Calculations on hexagonal YTeF (P63mc, #186) (at the lattice parameters of YSeF) with PBEsol+D3(BJ) yield a static dielectric constant of 13. With r²SCAN+rVV10, we obtain for cubic VRuIrGa (F-43m, #216) a volume per atom of 14 Å³/atom. Calculations on monoclinic CaZrGeO5 (C2/c, #15) ((001) in-plane biaxial strain of +0.8%) with r²SCAN+SOC yield a volume per atom of 14 Å³/atom. With r2SCAN, we obtain for rhombohedral CuGeAsSe (R3m, #160) a mean density of states in a window of roughly ±0.2 eV centred on EF of 0.130 states/eV per atom. With PBEsol, we obtain for hexagonal K2SeS (P63mc, #186) ((0001) in-plane biaxial strain of +1.5%) (remark: without LO-TO splitting) a maximum zone-center phonon frequency (no LO-TO splitting) of 356 cm^-1. With PBEsol+D3(BJ), we obtain for cubic Mg2Si (dimagnesium silicide) (Fm-3m, #225) ((110) in-plane biaxial strain of +1.5%) (remark: without LO-TO splitting) a maximum zone-center phonon frequency (no LO-TO splitting) of 299 cm^-1. In the lab, unstrained Mg2Si (Fm-3m) shows a highest zone-centre phonon of 266.9 cm⁻¹ (300 K, infrared-active TO mode). With PBEsol, we obtain for trigonal KLaPbF6 (P3, #143) a directionally averaged hole effective mass (harmonic mean) of 2.523 m₀, a G_Hill of 24.75 GPa, a Young's modulus (Voigt–Reuss–Hill average) of 64.88 GPa, a single-crystal elastic constant C11 of 90.99 GPa and a single-crystal elastic constant C12 of 48.35 GPa. With r2SCAN, we obtain for tetragonal Li2CaTiO4 (I-42m, #121) a static dielectric constant of 11. Calculations on cubic AgCs2AlF6 (Fm-3m, #225) with HSE06 yield a volume per atom of 17 Å³/atom. Calculations on orthorhombic BeCdSSe (Pmc21, #26) with LDA (remark: doubtful: it includes the strain energy of another functional's geometry) yield a ΔEf of -0.8 eV/atom. With PET-MAD-S 1.6 (machine-learned potential), we obtain for K2MgH3F (Immm) a volume per atom of 15 Å³/atom. Calculations on hexagonal NiSn (P63/mmc, #194) (uniaxial strain ∥ [0001]: +0.75%) with r²SCAN+SOC yield a mean density of states in a window of roughly ±0.2 eV centred on EF of 0.505 states/eV per atom and a ⟨vF⟩ of 7.229 10⁵ m/s.